Simulation summary

1. cubic Au1 Cd1 Y2 (space group Fm-3m, no. 225): DFT-PBEsol theoretical band gap 0.00 eV
2. Co4Al3Ge (space group Pmmm): TASK total magnetic moment per atom 0.21 Bohr magnetons per atom
3. V3GaN (space group Cmcm): DFT-HSE06 formation energy from the elements -0.76 eV/atom
4. tetragonal Al1 Cu2 Nb1 (space group P4/mmm, no. 123): PET-OMat-S (machine-learned potential) (remark: without LO-TO splitting) top zone-centre optical mode 283 cm⁻¹
5. C6H23N3NiO7Se (space group P-1), on the lattice of C6H23N3NiO7S: PBEsol+DMFT largest persistent d-electron local moment in the paramagnet 1.855 μ_B, maximum equal-time d-shell moment 1.895 μ_B
6. tetragonal Hf1 O6 Sr1 Ti2 (space group P4/mmm, no. 123): DFT (LDA) average volume per atom 11.1 Å3/atom
7. tetragonal Mo1 Ni5 Si6 (space group P4mm, no. 99): PET-OMat-S (machine-learned potential) formation energy from the elements -0.40 eV/atom
8. L12 Ni3Fe (space group Pm-3m): MACE-MPA-0 (machine-learned potential) average volume per atom 11.2 Å3/atom [expt.: volume = 11.14 Å³/atom (diffraction)]
9. Fe2Pt3Co2 (space group C2/m): DFT-r2SCAN electronic density of states near the Fermi level (within about 0.2 eV) 0.765 states/eV per atom, spin polarization P close to the Fermi level -63.85 %, largest local magnetic moment (spin contribution) 3.166 μ_B
10. ScTa5 (space group Cm), at 1 GPa: DFT-PBEsol electronic density of states near the Fermi level (within about 0.2 eV) 1.079 states/eV per atom
11. hcp iron: DFT (LDA) average volume per atom 9.6 Å3/atom [expt.: Fe (Im-3m): volume = 11.84 Å³/atom (diffraction)]
12. hexagonal ordered Ta0.5Nb0.5C (space group P-6m2, no. 187), at p = 20 GPa: MS0 average volume per atom 10.5 Å3/atom
13. monoclinic Ag1 Cl4 K2 Rb1 (space group P2/m, no. 10): DFT-HSE06 theoretical band gap 4.50 eV
14. trigonal Al6 Cu1 Ni3 (space group P3m1, no. 156), [1-100]–[0001] shear strain: +0.75%: SevenNet-0 (machine-learned potential) ΔE vs. the undeformed cell 0.084 meV/atom, σ_shear 0.254 GPa
15. cubic Ge1 Pd7 (space group Fm-3m, no. 225), (001)-plane biaxial strain: -1.2%: PET-OMat-S (machine-learned potential) average volume per atom 15.2 Å3/atom
16. orthorhombic Ag3 Ni1 Pt3 Sn1 (space group Amm2, no. 38): DFT-r2SCAN electronic density of states near the Fermi level (within about 0.2 eV) 0.511 states/eV per atom
17. tetragonal Fe1 Mn2 Pd2 Pt1 (space group P4mm, no. 99), in the Mn2FePtNi2 lattice: DFT-PBEsol theoretical band gap 0.00 eV
18. hexagonal Ag6 Ti1 Y2 (space group P6/mmm, no. 191): DFT-PBEsol formation energy from the elements -0.10 eV/atom
19. rhombohedral Pd6 Se1 (space group R-3m, no. 166), +2% [1-100] uniaxial strain: MVS (remark: doubtful: the average over energy may be far from the value at the Fermi level itself, and can even change the other way) electronic density of states near the Fermi level (within about 0.2 eV) 0.850 states/eV per atom
20. tetragonal Al1 La1 Mg1 Y1 (space group P4/nmm, no. 129): revTPSS (remark: doubtful: it includes the strain energy of another functional's geometry) total energy with respect to the F-43m-ordered phase 21.95 meV/atom
21. MoNiAg2Al6 (space group Amm2), -3% uniaxial strain along [100]: DFT-HSE06 average volume per atom 14.9 Å3/atom
22. tetragonal O6 Pb2 Sc1 Ta1 (space group P4/mcc, no. 124): AM05 directionally averaged hole effective mass (harmonic mean) 0.541 m₀
23. tetragonal Cl5 Hf2 O1 (space group I4/mmm, no. 139): DFT-r2SCAN electronic density of states near the Fermi level (within about 0.2 eV) 0.321 states/eV per atom
24. cubic palladium(II) selenide (space group Fm-3m, no. 225): rVV10 formation energy from the elements -0.19 eV/atom
25. triclinic Al1 In2 Se3 (space group P1, no. 1), +1.2% [010] uniaxial strain: evGW0@r2SCAN theoretical band gap 2.09 eV
26. hexagonal As2 K1 Na1 Rb4 (space group P-6m2, no. 187), in the Rb4KNaSb2 lattice: DFT (LDA) electronic density of states near the Fermi level (within about 0.2 eV) 0.693 states/eV per atom
27. tetragonal Co2 Cu2 Mo1 Zr3 (space group P4mm, no. 99), in the Ti3MoCo2Cu2 lattice: DFT-PBEsol bulk modulus B_0 281 GPa
28. triclinic C20H17ClN2O4 (space group P1, no. 1), at p = 4 GPa: HSE06+D3 average volume per atom 8.3 Å3/atom [expt.: C20H17ClN2O4 (P1) at ambient pressure: volume = 10.29 Å³/atom (296 K, diffraction)]
29. CoPb2 (space group C2/m): DFT-PBEsol lowest q = 0 optical phonon frequency ν_opt (minus sign if imaginary) 50.75 cm⁻¹
30. monoclinic S7 Se1 V2 Zr2 (space group Cm, no. 8): DFT-r2SCAN average distance from the V site to its 6 nearest neighbors 2.418 Å
31. orthorhombic Au5 Ta1 (space group Cmmm, no. 65): DFT-PBEsol electronic density of states near the Fermi level (within about 0.2 eV) 0.725 states/eV per atom, isotropic shear modulus μ (Hill approximation) 35.03 GPa, Young's modulus E in the Hill approximation 98.85 GPa, Poisson's ratio (Hill) 0.411, polycrystalline longitudinal sound velocity 3.504 km s⁻¹, polycrystalline shear wave velocity 1.363 km s⁻¹
32. monoclinic Nb3 O10 V1 (space group Pm, no. 6): HSE06+D3(BJ) theoretical band gap 3.24 eV